{"formula": "tetragonal AgTi2", "sg": "I4/mmm, No. 139", "xc": "PBE0", "E_form [eV per atom]": 0.0, "experimental value": "formation enthalpy = -6.901 kJ/mol (powder, direct synthesis calorimetry)"}
{"formula": "monoclinic Cs2PoF7", "sg": "C2/c, No. 15", "xc": "r²SCAN", "E_form [eV per atom]": -2.5}
{"formula": "monoclinic Mo2Sm2C3", "sg": "C2/m, No. 12", "xc": "r²SCAN", "E_form [eV per atom]": -0.4}
{"formula": "tetragonal GaLa5Ge2", "sg": "I4/mcm, No. 140", "xc": "r²SCAN", "E_form [eV per atom]": -0.7}
{"formula": "rhombohedral Rb6OBr3", "sg": "R-3c, No. 167", "xc": "r2SCAN+rVV10", "E_form [eV per atom]": -1.5}
{"formula": "monoclinic NpAg2CaBr8", "sg": "P2/m, No. 10", "xc": "r2SCAN+rVV10", "E_form [eV per atom]": -1.4}
{"formula": "cubic MnRb3H6", "sg": "Fm-3m, No. 225", "xc": "r²SCAN", "E_form [eV per atom]": -0.2}
{"formula": "hexagonal ZrCl3 (zirconium(III) chloride)", "sg": "P6_3/mcm, No. 193", "xc": "r2SCAN+D4", "E_form [eV per atom]": -2.1, "experimental value": "ZrCl3 (phase not stated): formation enthalpy = -170.7 kcal/mol (298 K)"}
{"formula": "trigonal Sm2O2Se", "sg": "P-3m1, No. 164", "xc": "r²SCAN", "E_form [eV per atom]": -3.4}
{"formula": "IrSn2", "sg": "Fm-3m", "xc": "LAK", "E_form [eV per atom]": -0.2}
{"formula": "A15 AuTi3", "xc": "r2SCAN0", "E_form [eV per atom]": -0.3}
{"formula": "C15 Pt2Er", "xc": "r2SCAN0", "E_form [eV per atom]": -1.3, "experimental value": "formation enthalpy = -1.117 eV/atom (powder, direct synthesis calorimetry)"}
{"formula": "tetragonal Sm4PmN5", "sg": "I4, No. 79", "xc": "r²SCAN", "E_form [eV per atom]": -1.7}
{"formula": "gamma-CuTi-type AgTi", "xc": "r2SCAN0", "E_form [eV per atom]": 0.0, "experimental value": "formation enthalpy = -3.199 kJ/mol (powder, direct synthesis calorimetry)"}
{"formula": "monoclinic BiPtY4", "sg": "P2_1/m, No. 11", "xc": "r²SCAN", "E_form [eV per atom]": -0.8}
{"formula": "rhombohedral BaSc3B4O12", "sg": "R32, No. 155", "xc": "r²SCAN", "E_form [eV per atom]": -3.1}
{"formula": "Rb6I5", "sg": "C2/m", "xc": "r2SCAN+rVV10", "E_form [eV per atom]": -1.5}
{"formula": "monoclinic IrSrBa", "sg": "P2_1/m, No. 11", "xc": "r2SCAN+rVV10", "E_form [eV per atom]": -0.2}
{"formula": "monoclinic GaAg2Ba2", "sg": "C2/m, No. 12", "xc": "r²SCAN", "E_form [eV per atom]": -0.3}
{"formula": "rhombohedral PtLa2Ba", "sg": "R3m, No. 160", "xc": "r²SCAN", "E_form [eV per atom]": -0.6}
{"formula": "triclinic Na6OsO8", "sg": "P-1, No. 2", "xc": "r²SCAN", "E_form [eV per atom]": -1.5}
{"formula": "B2 CoTi", "xc": "rVV10", "E_form [eV per atom]": -0.4, "experimental value": "formation enthalpy = -82.6 kJ/mol (298 K, direct synthesis calorimetry)"}
{"formula": "monoclinic Ba6P3Cl2", "sg": "C2/m, No. 12", "xc": "r2SCAN+rVV10", "E_form [eV per atom]": -1.7}
{"formula": "cubic AgYbFr2F6", "sg": "Fm-3m, No. 225", "xc": "r²SCAN", "E_form [eV per atom]": -3.1}
{"formula": "Mn2N", "sg": "Cmcm", "xc": "r²SCAN", "E_form [eV per atom]": -0.4}
{"formula": "tetragonal Sc2La2Si2N", "sg": "I4/mmm, No. 139", "xc": "r²SCAN", "E_form [eV per atom]": -1.2}
{"formula": "BaF", "sg": "I-43m", "xc": "r²SCAN", "E_form [eV per atom]": -3.1}
{"formula": "BaTi5O11", "sg": "P21/c", "xc": "r2SCAN0", "E_form [eV per atom]": -3.4}
{"formula": "monoclinic FeCoY2O6", "sg": "C2/m, No. 12", "xc": "r2SCAN+U", "E_form [eV per atom]": -2.7}
{"formula": "B2 RuTi", "sg": "Pm-3m, No. 221", "xc": "r2SCAN0", "E_form [eV per atom]": -1.1, "experimental value": "formation enthalpy = -154 kJ/mol (by calorimetry)"}
{"formula": "HoMg", "sg": "Pm-3m", "xc": "r²SCAN", "E_form [eV per atom]": -0.1}
{"formula": "orthorhombic CaCoO5As", "sg": "P2_12_12_1, No. 19", "xc": "r2SCAN+U", "E_form [eV per atom]": -2.0}